Task: estimate the DFT-r2SCAN result for ZnPbTe2 in P-4m2.
Answer: hole eff. mass (directional harmonic avg.) 0.504 mₑ

Task: estimate the DFT-r2SCAN result for Mg3Sb2O8 in R-3m.
Answer: density 4.758 g/cm³, average nearest-neighbor distance 1.931 Å, a 6.138 Å, lattice parameter c 14.26 Å and average of the 4 shortest interatomic distances from the Sb site 1.886 Å

Task: estimate the MACE-MPA-0 (machine-learned potential) result for Mg4SO3 in Amm2.
Answer: Hill shear modulus 24.64 GPa, Hill Young's modulus E_H 66.33 GPa, maximum zone-centre vibrational frequency of the computational cell 512.1 1/cm, E_mix (ref. MgS and MgO, both P42/mnm) 142.7 meV atom⁻¹, Poisson's ratio (Hill) 0.346 and longitudinal acoustic velocity (polycrystalline average) 6.545 km s⁻¹

Task: estimate the DFT-r2SCAN result for MoY6O12 in R-3 (uniaxially strained by -1.5% along [11-20]).
Answer: strain energy per atom 1.671 meV atom⁻¹ and axial stress under uniaxial loading (tensile positive) -2.672 GPa

Task: estimate the r2SCAN+rVV10 result for Ga3AlN4 in R3m (-1.6% uniaxial strain along [11-20]).
Answer: strain energy per atom 2.794 meV atom⁻¹ and axial stress under uniaxial loading (tensile positive) -5.093 GPa

Q: What does DFT-PBEsol give for In6Sr4O12Te in I-43m?
A: The volume is 23.1 Å³/atom.

Q: What does DFT (LDA) give for Zn2Rb2OSe2 in C2/m?
A: The volume is 22.5 Å³/atom.

Q: What does MACE-MPA-0 (machine-learned potential) give for Al2BaSiSe6 in P1 (+2.4% biaxial strain in (010), no Poisson relaxation) (remark: without LO-TO splitting)?
A: The highest Γ-point phonon frequency is 401 1/cm.

Task: estimate the DFT (LDA) result for SnScBa2O6 in Fm-3m (remark: without LO-TO splitting).
Answer: highest Γ-point phonon frequency 734 1/cm

Q: What does BEEF-vdW give for AuGeP in R3m?
A: The B_0 is 64 GPa.

Task: estimate the DFT-HSE06 result for V2S5 in C2/c (cell parameters taken from Ta2S5).
Answer: theoretical bandgap energy 0.00 eV

Q: What does revTPSS give for AgSbTe in C2/c?
A: The theoretical smallest direct gap is 0.550 eV.

Task: estimate the DFT-r2SCAN result for SrSbN in P2_1/m.
Answer: a 5.457 Å, cell length b 4.417 Å, lattice parameter c 6.036 Å, density 5.130 g/cm³, average nearest-neighbor distance 2.181 Å and average distance d_avg from Sr to the 4 nearest atoms 2.633 Å

Q: What does DFT-r2SCAN give for Cd3SSe2 in C2/m?
A: The heat of formation is -0.68 eV/atom.

Q: What does HSE03 give for Al2CdS4 in P-42m?
A: The theoretical bandgap energy is 3.23 eV.
Experiment gives Al2CdS4 (tetragonal, I-4) a band gap of 4.2 eV (approximate).

Q: What does PET-OMat-S (machine-learned potential) give for PbK2O3 in Cmc2_1?
A: The volume is 19.5 Å³/atom.
Measurements on PbK2O3 (P63/mcm) find a volume of 15.87 Å³/atom (diffraction).